formula; symmetry; system; theory; remark; result; experiment
Sc7In3; Immm; -; DFT (PBEsol); the magnetic order is undecided; "maximum local moment m_max 0.27 μ_B; saturation magnetisation μ_0M_s 0.12 T; absolute spin polarisation at the Fermi level 37 %; energy gain of the FM state over the most stable alternative spin configuration 1 meV per magnetic atom"; -
LiSrAs; Pnma; -; DFT (r2SCAN); -; average volume per atom 23.2 Å3/atom; volume 23.13 Å³/atom (295 K, diffraction)
Ag2SnTeSe2; Cmc2_1, orthorhombic; -; r2SCAN+rVV10; -; E_f -0.20 eV per atom; -
HgGa4As4Se; R3m; temperature: 300, mass of: Hg, mass: 66.0; Boltzmann equation in r2SCAN+rVV10, with Hg's mass set to 66; -; "average lattice thermal conductivity at 300 K (BTE, r2SCAN) with the atomic mass of one element changed 3.52 W/(m·K); phonon thermal conductivity κph in the highest-κ direction at 300 K, from the Boltzmann equation with r2SCAN and a modified mass for one element 4.44 W/(m·K); minimum over directions of the lattice thermal conductivity κl at 300 K from r2SCAN Boltzmann transport with mass substitution on one element 1.70 W/(m·K); ratio of maximum to minimum directional lattice thermal conductivity at 300 K from the Boltzmann transport equation with r2SCAN and an altered atomic mass for one element 2.61; isotopically pure average lattice thermal conductivity at 300 K (r2SCAN, BTE, one element's mass changed) 3.56 W/(m·K); mean relative phonon linewidth at 300 K (BTE, r2SCAN, one element's mass changed) 4.74 %"; -
lithium calcium iron nitride (LiCa2FeN2); P4_2/mnm, tetragonal; -; a symmetry test for piezoelectricity; -; "maximum energy harvesting figure of merit e31,f²/ε 0.0 GPa; dh 0.0 pC/N; max. piezoelectric shear coefficient d_shear 0.0 pC/N; maximum thickness-shear mode (TSM) coupling k² 0.0 %"; -
intermetallic Zr4FePt(111); I422, tetragonal; -; DFT (r2SCAN); -; surface energy per unit area 1.84 J m⁻²; -
α-ZnCl2; -; -; a fit to the RPA's screening (on r2SCAN's bands); -; inverse screening length 1.26 Å⁻¹; -
chlormanganokalite (K4MnCl6); -; -; DFT (r2SCAN); -; "phonon mean free path at 50% cumulative lattice thermal conductivity at 300 K (BTE, r2SCAN) 6.1 nm; four-phonon contribution to the total scattering rate of heat-carrying phonons at 300 K (BTE, r2SCAN) 14.0 %"; -
ordered Mg0.125Cd0.875O; P3m1, trigonal; -; MPB, on r2SCAN with the gap of HSE06; -; short-wavelength limit of anomalous group-velocity dispersion in a waveguide 1611 nm; -
intermetallic Y2Ni2Sn; Immm, orthorhombic; -; r2SCAN+rVV10, from the Fermi surface; -; average unscreened plasma frequency 3.58 eV; -
intermetallic Sc2PdCu2; I4/mmm, tetragonal; -; DFT (r2SCAN); -; "shear modulus G 45 GPa; Young's modulus E 119 GPa"; -
Cd3SbBr2Cl; Pm, monoclinic; -; hybrid DFT (HSE06); -; calculated energy band gap 1.44 eV; -
L21 Co2FeGe(110); -; -; DFT (r2SCAN); -; surface energy per unit area 1.99 J m⁻²; -
erbium yttrium aluminum oxide (ErYAl2O6); Pmc2_1, orthorhombic; (100) surface; DFT (r2SCAN); -; surface energy per unit area 1.87 J m⁻²; -
sodium scandium sulfide (NaSc2S3); P-3m1, trigonal; -; DFT (r2SCAN); -; "crystallographic density Dx 3.01 g cm⁻³; energy above the lowest-energy combination of other phases 2 meV per atom; cohesive energy 5.05 eV per atom; density of states at the Fermi energy 0.27 per eV per atom"; -
Mg4ZnO5; I4/m; -; r2SCAN+rVV10; -; average volume per atom 9.3 Å3/atom; -